First-principles data

With HSE, we obtain for Sc2S3 (space group Fddd) (at 0.5 GPa) a cell volume per atom of 21 Å³/atom.
With HSE, we obtain for BaZrN2 (space group P4/nmm) a cell volume per atom of 18 Å³/atom.
With DFT-LDA, we obtain for AgAlTiSe4 (space group I-4) a calculated lowest direct bandgap of 1.303 eV.
With MACE-MPA-0 (machine-learned potential), we obtain for AuAg4Zn4 (space group I4/mmm) (remark: doubtful: it relaxed to a cell whose proportions differ from the given one's by over 8%) a second-order elastic constant C44 of 46.35 GPa, a Hill-averaged Poisson ratio of 0.403, a polycrystalline longitudinal sound velocity of 3.336 km s⁻¹, a shear sound speed (polycrystalline) of 1.347 km s⁻¹ and an elastic Debye temperature θD of 178.8 K.
Calculations on Bi2O2Se (space group I4/mmm) (applied [001]–[100] shear of +2.25%) with LAK (remark: doubtful) yield a mh* (harmonic average over directions) of 0.573 m₀. When unstrained Bi2O2Se (I4/mmm) is measured, the hole mass is 0.3 m_e (single crystal, transverse, ARPES).
With HSE, we obtain for Tl2MnGeTe4 (space group I-42m) a calculated Eg of 1.0 eV.
With PET-OMat-S (machine-learned potential), we obtain for CeFeSi2 (space group Cmcm) a formation enthalpy of -0.6 eV atom⁻¹.
Calculations on LaHfSbO6 (space group P312) with SevenNet-0 (machine-learned potential) yield a B0 of 126 GPa.